Task: estimate the r2SCAN+rVV10 result for Cs2RuCl4F2 (space group I4/mmm, no. 139).
Answer: V/N 27 Å³/atom

Task: estimate the r2SCAN+rVV10 result for Rb2HgNiCl6 (space group P-3m1, no. 164).
Answer: V/N 27 Å³/atom

Task: estimate the r2SCAN+rVV10 result for Na2TeI6 (space group P-31m, no. 162).
Answer: V/N 39 Å³/atom

Task: estimate the r2SCAN+rVV10 result for PdGeF6 (space group R-3, no. 148).
Answer: V/N 12 Å³/atom

Task: estimate the DFT (r2SCAN) result for cubic Rb2KHoF6.
Answer: V/N 20 Å³/atom

Q: What does PBE0 give for SrThF6 (space group P-6, no. 174)?
A: The V/N is 17 Å³/atom.

Q: What does hybrid DFT (HSE06) give for MgCr3O4 (space group P-43n, no. 218)?
A: The V/N is 11 Å³/atom.

Task: estimate the r2SCAN+rVV10 result for Li5AgS3 (space group Imm2, no. 44).
Answer: V/N 16 Å³/atom

Task: estimate the DFT (r2SCAN) result for Gd2O2(CO3) (gadolinium oxycarbonate) (space group Cmcm, no. 63).
Answer: V/N 13 Å³/atom

Q: What does r2SCAN+rVV10 give for Tl3GeTe3 (space group P-1) (no spin)?
A: The V/N is 35 Å³/atom.

Task: estimate the DFT (r2SCAN) result for Ca2Ag3Al14 (space group R-3m, no. 166).
Answer: V/N 18 Å³/atom

In the lab, LuPt3 (Pm-3m) shows a volume of 16.33 Å³/atom (diffraction).
Q: What does DFT (r2SCAN) give for L12 LuPt3?
A: The V/N is 17 Å³/atom.